We ran DFT (PBEsol) on the (001) face of perovskite BaHfS3 (3.5 Å film) and found that its E_vac − E_VBM is 4.78 eV.
When the (100) surface of Al2BAs3 (I-4m2) (9.4 Å film) is calculated with SCAN+rVV10, the E_vac − E_VBM is 4.90 eV.
When neutral Mo on the W site in a sheet of ordered W0.5Mo0.5Se0.5Te1.5 (36-atom cell) is calculated with rMS-RPBEl (remark: doubtful), the E_vac − E_VBM is 4.96 eV.
We ran DFT-LDA on the (100) face of TlSe-type In0.5Ga0.5Te (8.3 Å film) and found that its E_vac − E_VBM is 5.33 eV.
When the (001) face of orthorhombic CaZrO3 (Pnma) (11.1 Å film) is calculated with vdW-DF2, the E_vac − E_VBM is 6.06 eV.
When ZrS2 (P-3m1) is measured, the ionisation energy is 6.9 eV (single crystal, (001) face, photoemission threshold). We ran r²SCAN+D3(BJ) on a sheet of ZrS2 (R-3m) (3 layers) and found that its E_vac − E_VBM is 6.76 eV.
When the (11-20) face of zirconium palladium oxide ZrPd2O6 (P-31m) (10.2 Å film) is calculated with DFT (PBEsol), the E_vac − E_VBM is 6.55 eV.
We ran DFT (r2SCAN) on an ultrathin sheet of CaSb2F12 and found that its E_vac − E_VBM is 11.32 eV.